First-principles data

WC predicts that orthorhombic NiPdPtFe (Pmmm, #47) has a density of states within about 0.2 eV of the Fermi level of 0.863 states/eV per atom, a mean Fermi velocity of 3.227 10⁵ m/s, a spin polarisation near the Fermi level of -53.96 % and a largest spin moment on one atom of 3.206 μB. GGA-PBE predicts that RuFe2Pt (P4/mmm) (remark: not the ground state; doubtful: it relaxed to a cell whose proportions differ from the given one's by over 8%) has a density of states within about 0.2 eV of the Fermi level of 1.621 states/eV per atom, a mean Fermi velocity of 2.078 10⁵ m/s, a spin polarisation near the Fermi level of -22.30 % and a largest spin moment on one atom of 2.923 μB. r2SCAN+rVV10 gives monoclinic PtWSe4 (P2/m, #10) a density of states within about 0.2 eV of the Fermi level of 0.479 states/eV per atom. GGA-PBEsol gives RuBiO3 (Pm-3m) a density of states within about 0.2 eV of the Fermi level of 0.746 states/eV per atom, a spin polarisation near the Fermi level of -36.78 % and a largest spin moment on one atom of 0.483 μB. MS2 gives RuCoSi4 (R-3m) a density of states within about 0.2 eV of the Fermi level of 0.341 states/eV per atom. GGA-PBE gives westerveldite (iron monoarsenide) (P = 20 GPa) (remark: doubtful) a density of states within about 0.2 eV of the Fermi level of 0.264 states/eV per atom. r²SCAN predicts that a freestanding sheet of SnHfTe4 (remark: doubtful) has a density of states within about 0.2 eV of the Fermi level of 0.264 states/eV per atom. r²SCAN gives monoclinic SiSI2 (C2/m, #12) a density of states within about 0.2 eV of the Fermi level of 0.424 states/eV per atom. GGA-PBEsol gives cubic Ag (elemental silver) (Fm-3m, #225) a density of states within about 0.2 eV of the Fermi level of 0.263 states/eV per atom, a mean Fermi velocity of 14.19 10⁵ m/s, a shear modulus (Hill average) of 35.40 GPa, a Young's modulus (Hill average) of 96.60 GPa, an elastic constant C11 of 143.9 GPa and an elastic constant C12 of 106.2 GPa. Experimentally, it has a shear modulus of 30.3 GPa (293 K, isotropic aggregate), a Young's modulus of 76 GPa (fcc, 293 K), a C11 of 122.2 GPa (fcc, single crystal, 298 K) and a C12 of 93.4 GPa (A1, single crystal, 298 K, adiabatic). r2SCAN+rVV10 gives orthorhombic TaSi2 (tantalum disilicide) (Cmcm, #63) a density of states within about 0.2 eV of the Fermi level of 0.374 states/eV per atom. PBE+D3(BJ) gives Ga5Te3S2 (I4/mmm) (at 2 GPa) a density of states within about 0.2 eV of the Fermi level of 0.340 states/eV per atom. GGA-PBE predicts that trigonal GaCuOTe (P3m1, #156) has a density of states within about 0.2 eV of the Fermi level of 0.488 states/eV per atom and a mean Fermi velocity of 4.371 10⁵ m/s. WC predicts that tetragonal NbHfSr2O6 (P4/mmm, #123) (+2.25% uniaxial deformation along [001]) has a density of states within about 0.2 eV of the Fermi level of 0.273 states/eV per atom. WC gives double perovskite MoCoBa2O6 a density of states within about 0.2 eV of the Fermi level of 0.456 states/eV per atom, a spin polarisation near the Fermi level of -100 % and a largest spin moment on one atom of 2.578 μB. In experiments on MoCoBa2O6 (Fm-3m), the ordered moment is 2 μB (for Co, 4 K, neutron diffraction). LDA (VWN) predicts that orthorhombic Bi4Mn2MgCa (Pmm2, #25) (P = 6 GPa) has a density of states within about 0.2 eV of the Fermi level of 0.556 states/eV per atom and a largest spin moment on one atom of 3.135 μB. DFT-LDA predicts that B2 MgLi (Pm-3m) has a density of states within about 0.2 eV of the Fermi level of 0.404 states/eV per atom and a mean Fermi velocity of 8.940 10⁵ m/s.